{"formula": "NiAs-type IrSn", "sg": "P63/mmc", "case": "at 3 GPa", "experiment": "IrSn (P63/mmc) at ambient pressure: volume 19.05 Å³/atom (diffraction)", "xc": "HSE", "average volume per atom [Å³ per atom]": 18.9}